Calculated properties

Calculations on Fe12ZnInGe2 [I4/mmm, #139] with DFT (PBEsol) yield an electronic density of states near the Fermi level (within about 0.4 eV) of 0.595 states/eV per atom, a spin polarization around the Fermi energy of -43.23 %, a largest local magnetic moment (spin contribution) of 2.439 μB and an excess enthalpy over a mechanical mixture of P4/mmm Fe6ZnGe and P4/mmm Fe6InGe of 4.073 meV per atom.
Calculations on V_Y⁰ in YCuIn5 [P4/mmm, #123] (28-atom cell) with DFT (PBEsol) yield an electronic density of states near the Fermi level (within about 0.4 eV) of 0.461 states/eV per atom.
With optB86b-vdW, we obtain for V_Ni⁰ (site 3 of 3) in PtNi5Al6 [Pmmm, #47] (24-atom cell) an electronic density of states near the Fermi level (within about 0.4 eV) of 0.396 states/eV per atom.
With DFT (r2SCAN), we obtain for CuInHfO4 [Pmc21] an electronic density of states near the Fermi level (within about 0.4 eV) of 0.200 states/eV per atom.
With rVV10, we obtain for a neutral Te vacancy (site 2 of 2) in NbMo3Se6Te2 [P3m1] (36-atom cell) an electronic density of states near the Fermi level (within about 0.4 eV) of 0.310 states/eV per atom.
With hybrid DFT (HSE06), we obtain for P_As (site 7 of 8) in InAl3B4As8 [Cm, #8] (1 in 24) an electronic density of states near the Fermi level (within about 0.4 eV) of 0.039 states/eV per atom.
Calculations on V_Zn⁰ in Pd2AgZn [Fm-3m, #225] (32-atom cell) with DFT (PBEsol) yield an electronic density of states near the Fermi level (within about 0.4 eV) of 0.235 states/eV per atom.
With DFT (PBEsol), we obtain for Ni_Fe⁰ (next to 4 Fe, 4 Ni and 4 Pd) in Fe3PtPdNi3 [P4mm, #99] (32-atom cell) an electronic density of states near the Fermi level (within about 0.4 eV) of 1.062 states/eV per atom, a spin polarization around the Fermi energy of -42.85 %, a total spin moment per cell of 41.74 μB and a largest local magnetic moment (spin contribution) of 2.929 μB.
Calculations on dipalladium silicide (Pd2Si) [P31m, #157] with rMS-RPBEl yield an electronic density of states near the Fermi level (within about 0.4 eV) of 0.218 states/eV per atom.
Calculations on Nb_S⁰ (site 4 of 4) in HfZrNb2S8 [C2/m, #12] (24-atom cell) with rVV10 yield an electronic density of states near the Fermi level (within about 0.4 eV) of 0.447 states/eV per atom.
With DFT-LDA, we obtain for Bi_Sn in ScFe2SnO6 [R3, #146] (1 in 4) an electronic density of states near the Fermi level (within about 0.4 eV) of 0.650 states/eV per atom, a spin polarization around the Fermi energy of 1.87 %, a total spin moment per cell of 0.201 μB and a largest local magnetic moment (spin contribution) of 3.549 μB.
With hybrid DFT (HSE06), we obtain for Ba_Sr in Sr2Mg4SnGe3 [C222, #21] (1 in 6) (remark: doubtful) an electronic density of states near the Fermi level (within about 0.4 eV) of 0.148 states/eV per atom.
With rev-vdW-DF2, we obtain for LaY6LuSi8 [Cm, #8] an electronic density of states near the Fermi level (within about 0.4 eV) of 0.605 states/eV per atom.
Calculations on Cl_Te (site 3 of 4) in Mo3VS4Te4 [Pm, #6] (1 in 8) with HSE06+D3(BJ) yield an electronic density of states near the Fermi level (within about 0.4 eV) of 0.239 states/eV per atom.
With DFT (r2SCAN), we obtain for V_Ge⁰ in YSc2PtGa3Ge2 [Amm2, #38] (36-atom cell) an electronic density of states near the Fermi level (within about 0.4 eV) of 0.391 states/eV per atom.
Calculations on a neutral Ca-on-Y antisite in CaY2SnN [P4/mmm] (30-atom cell) with r2SCAN+D3(BJ) yield an electronic density of states near the Fermi level (within about 0.4 eV) of 0.355 states/eV per atom.
Calculations on Ge_Al in LaGaAl [P63/mmc, #194] (1 in 8) with HSE12s yield an electronic density of states near the Fermi level (within about 0.4 eV) of 0.431 states/eV per atom.
With DFT (PBEsol), we obtain for GdB4 [P4/mbm] an electronic density of states near the Fermi level (within about 0.4 eV) of 0.174 states/eV per atom, a spin polarization around the Fermi energy of -31.58 % and a largest local magnetic moment (spin contribution) of 6.888 μB. In experiments on it, the ordered moment is 7.14 μB (for Gd, give or take 0.17, at 2.2 K, by spherical neutron polarimetry, on a single crystal).
With DFT (PBEsol), we obtain for LuTi7Co8 [Cmmm, #65] (middle pair) an electronic density of states near the Fermi level (within about 0.4 eV) of 1.079 states/eV per atom, a spin polarization around the Fermi energy of 4.55 %, a total spin moment per cell of 7.93 μB, a largest local magnetic moment (spin contribution) of 0.683 μB and a defect–defect interaction energy (negative if attractive) of -0.088 eV.
With DFT (r2SCAN), we obtain for Pd_Te⁰ (site 3 of 3) in Pt3PdTe8 [C2/m, #12] (36-atom cell) (remark: doubtful: the cell, or its vacuum, may be too small for this result) an electronic density of states near the Fermi level (within about 0.4 eV) of 0.345 states/eV per atom.
Calculations on Sc_Ga⁰ in Sc10Ga3Sb3 [P-62m, #189] (32-atom cell) with DFT (r2SCAN) yield an electronic density of states near the Fermi level (within about 0.4 eV) of 0.809 states/eV per atom.
Calculations on cubic perovskite BaNbO3 [Pm-3m, #221] with DFT (r2SCAN) yield an electronic density of states near the Fermi level (within about 0.4 eV) of 0.251 states/eV per atom.
Calculations on V_As⁰ in LiMnAs [P4/nmm, #129] (24-atom cell) with DFT (PBEsol) yield an electronic density of states near the Fermi level (within about 0.4 eV) of 0.295 states/eV per atom and a largest local magnetic moment (spin contribution) of 3.562 μB.
Calculations on Nb3NiS6 [P6322, #182] with BEEF-vdW yield an electronic density of states near the Fermi level (within about 0.4 eV) of 0.522 states/eV per atom, a spin polarization around the Fermi energy of 1.82 % and a largest local magnetic moment (spin contribution) of 0.879 μB.